Simulation summary

- Mn₃FeNi₃O₈ [C2/m, #12]: PBE+U calculated E_g sampled on the k-grid (possibly larger than the full-zone gap, set to 0 when less than 0.1 eV) 0.00 eV
- alpha-tungsten disilicide: DFT (LDA) lowest q = 0 optical phonon frequency ν_opt (minus sign if imaginary) 263.6 1/cm
- Al₈Se₇S [P3m1, #156]: DFT (LDA) calculated E_g (direct) 1.974 eV
- Ba₂MgB₆O₁₂ [R3̄, #148]: DFT-PBE volume per atom 12.0 A^3/atom [measured: volume = 11.57 Å³/atom (293 K, diffraction)]
- Sn₃Ge₂Si₉ [R3m, #160]: DFT-PBE density of electronic states g(E) within roughly 0.4 eV on either side of the Fermi level 0.142 states/eV per atom
- Sn₂GeSi [R3m, #160], -3% uniaxial strain along [0001], other dimensions held: DFT (LDA) (remark: doubtful) average Fermi velocity 4.354 10⁵ m/s, E(ε) − E(0) 9.763 meV per atom
- Ge₄S₂SeTe [I4̄m2, #119]: MACE-MPA-0 (machine-learned potential) volume per atom 22.6 A^3/atom
- Pb₄S₂SeTe [Cmmm, #65]: r2SCAN0 calculated E_g (direct) 1.300 eV
- MgZnTe₂ [Cm, #8]: PBE+D3 ΔH_f -0.67 eV/atom
- Fe₂CoNi [P3m1, #156]: EAM (force field) lowest q = 0 optical phonon frequency ν_opt (minus sign if imaginary) 76.43 1/cm
- InGa₂Al₂P₅ [R3m, #160]: GFN1-xTB (tight binding) lowest q = 0 optical phonon frequency ν_opt (minus sign if imaginary) 42.50 1/cm
- SnGeSiN₄ [Pm, #6], -2.4% biaxial strain in the (100) plane: DFT-PBE electron band mass 0.32 m_e
- In₃Ga₃WO₁₂ [R3, #146]: PET-MAD-S 1.6+D3(BJ) (machine-learned potential) bulk modulus K 167 GPa
- In3GaTe2Se2 [P3m1], -3% uniaxial strain along [1-100]: r2SCAN+rVV10 E(ε) − E(0) 5.395 meV per atom, σ_uniaxial (tensile > 0) -1.839 GPa
- Sn₃GeO₈ [I4̄2m, #121], on the lattice of Zr3GeO8: HSE06@PBE calculated E_g (direct) 2.320 eV
- Co₃Ni₂Si₁₀ [Immm, #71]: MACE-MPA-0 (machine-learned potential) lowest q = 0 optical phonon frequency ν_opt (minus sign if imaginary) 85.92 1/cm